First-principles data

MnHfN2 (I41/amd) | DFT-r2SCAN | maximum atomic magnetic moment μ_max 3.88 μ_B | net magnetization 1.16 T | magnitude of the spin polarization at the Fermi level 6 % | energetic preference for ferromagnetism over the lowest-lying alternative ordering 13 meV per magnetic atom
AuVSe3 (P-1) | r2SCAN+rVV10 (remark: the magnetic order is undecided) | maximum atomic magnetic moment μ_max 1.52 μ_B | net magnetization 0.10 T | magnitude of the spin polarization at the Fermi level 23 %
Mg7Mo2O10 (C2/m) | r2SCAN+U | maximum atomic magnetic moment μ_max 1.65 μ_B | net magnetization 0.00 T | energetic preference for ferromagnetism over the lowest-lying alternative ordering -368 meV per magnetic atom
Co3In3P4 (P2_1/m) | r2SCAN+rVV10 (remark: the magnetic order is undecided) | maximum atomic magnetic moment μ_max 0.29 μ_B | net magnetization 0.00 T | magnitude of the spin polarization at the Fermi level 0.00 % | energetic preference for ferromagnetism over the lowest-lying alternative ordering -1 meV per magnetic atom
BaCuZnF7 (P2_1/c) | DFT-r2SCAN | maximum atomic magnetic moment μ_max 1.20 μ_B | net magnetization 0.00 T | energetic preference for ferromagnetism over the lowest-lying alternative ordering -3.4 meV per magnetic atom
La2VO5 (P2_1) | r2SCAN+U | maximum atomic magnetic moment μ_max 0.75 μ_B | net magnetization 0.00 T | energetic preference for ferromagnetism over the lowest-lying alternative ordering -11 meV per magnetic atom
NbOF (R-3) | DFT-r2SCAN | maximum atomic magnetic moment μ_max 0.11 μ_B | net magnetization 0.10 T | magnitude of the spin polarization at the Fermi level 4 % | energetic preference for ferromagnetism over the lowest-lying alternative ordering 8 meV per magnetic atom
Nb2V4InSn (P4/mmm) | DFT-PBEsol | maximum atomic magnetic moment μ_max 1.28 μ_B | net magnetization 0.00 T | magnitude of the spin polarization at the Fermi level 0.00 % | energetic preference for ferromagnetism over the lowest-lying alternative ordering -48 meV per magnetic atom
Ag5TiS4 (P-1) | r2SCAN+rVV10 (remark: the magnetic order is undecided) | maximum atomic magnetic moment μ_max 0.42 μ_B | net magnetization 0.00 T | energetic preference for ferromagnetism over the lowest-lying alternative ordering 0.0 meV per magnetic atom
TlNiO3 (thallium nickelate) (Pnma) | DFT-r2SCAN | maximum atomic magnetic moment μ_max 0.97 μ_B | net magnetization 0.22 T | magnitude of the spin polarization at the Fermi level 100 % | energetic preference for ferromagnetism over the lowest-lying alternative ordering 15 meV per magnetic atom
La2MnIrN4 (Pnma) | DFT-r2SCAN | maximum atomic magnetic moment μ_max 1.92 μ_B | net magnetization 0.00 T | magnitude of the spin polarization at the Fermi level 0.00 % | energetic preference for ferromagnetism over the lowest-lying alternative ordering -22 meV per magnetic atom
ScCoSn (P4/nmm) | DFT-r2SCAN | maximum atomic magnetic moment μ_max 1.43 μ_B | net magnetization 0.00 T | magnitude of the spin polarization at the Fermi level 0.00 % | energetic preference for ferromagnetism over the lowest-lying alternative ordering -24.2 meV per magnetic atom
Mn3InGaAs4 (P3m1) | r2SCAN+rVV10 | maximum atomic magnetic moment μ_max 4.46 μ_B | net magnetization 0.00 T | magnitude of the spin polarization at the Fermi level 0.00 % | energetic preference for ferromagnetism over the lowest-lying alternative ordering -214 meV per magnetic atom
V3SiO6 (I4_1/amd) | r2SCAN+U | maximum atomic magnetic moment μ_max 1.69 μ_B | net magnetization 0.00 T | energetic preference for ferromagnetism over the lowest-lying alternative ordering -138 meV per magnetic atom
Zn7Fe2O10 (R3m) | r2SCAN+U | maximum atomic magnetic moment μ_max 4.06 μ_B | net magnetization 0.00 T | energetic preference for ferromagnetism over the lowest-lying alternative ordering -135 meV per magnetic atom
FeB-type MnB (Pnma) | DFT-r2SCAN | maximum atomic magnetic moment μ_max 2.15 μ_B | net magnetization 1.46 T | magnitude of the spin polarization at the Fermi level 27 % | energetic preference for ferromagnetism over the lowest-lying alternative ordering 114 meV per magnetic atom; vs observed: saturation moment per atom 0.96 μB (0 K)
FeZrO4 (P4/mmm) | r2SCAN+U | maximum atomic magnetic moment μ_max 3.99 μ_B | net magnetization 0.00 T | magnitude of the spin polarization at the Fermi level 0.00 % | energetic preference for ferromagnetism over the lowest-lying alternative ordering -7 meV per magnetic atom
MnGeTeO6 (P6_322) | r2SCAN+U+rVV10 | maximum atomic magnetic moment μ_max 4.37 μ_B | net magnetization 0.00 T | energetic preference for ferromagnetism over the lowest-lying alternative ordering -3 meV per magnetic atom
Zr2Mn5Sn3 (Pmn21) | DFT-r2SCAN | maximum atomic magnetic moment μ_max 3.77 μ_B | net magnetization 0.00 T | magnitude of the spin polarization at the Fermi level 0.00 % | energetic preference for ferromagnetism over the lowest-lying alternative ordering -80 meV per magnetic atom
CsTl2Fe3O6 (P321) | r2SCAN+rVV10 | maximum atomic magnetic moment μ_max 3.49 μ_B | net magnetization 0.00 T | energetic preference for ferromagnetism over the lowest-lying alternative ordering -468 meV per magnetic atom
Fe2OsAl (P4/nmm) | DFT-r2SCAN | maximum atomic magnetic moment μ_max 2.75 μ_B | net magnetization 1.17 T | magnitude of the spin polarization at the Fermi level 4 % | energetic preference for ferromagnetism over the lowest-lying alternative ordering 8 meV per magnetic atom
Mn3SnC (Pm-3m) | DFT-r2SCAN | maximum atomic magnetic moment μ_max 3.04 μ_B | net magnetization 0.00 T | magnitude of the spin polarization at the Fermi level 0.00 % | energetic preference for ferromagnetism over the lowest-lying alternative ordering -86 meV per magnetic atom; vs observed: ordered moment 2.5 μB (cubic antiperovskite, for Mn, 6 K, neutron powder diffraction), saturation moment per atom 0.42 μB (perovskite, ferromagnetic, per Mn atom)
Bi2Mn2O7 (Fd-3m) | DFT-r2SCAN | maximum atomic magnetic moment μ_max 2.50 μ_B | net magnetization 0.00 T | energetic preference for ferromagnetism over the lowest-lying alternative ordering -25 meV per magnetic atom
Cr3BS6 (Pnma) | r2SCAN+rVV10 | maximum atomic magnetic moment μ_max 2.60 μ_B | net magnetization 0.00 T | energetic preference for ferromagnetism over the lowest-lying alternative ordering -19.8 meV per magnetic atom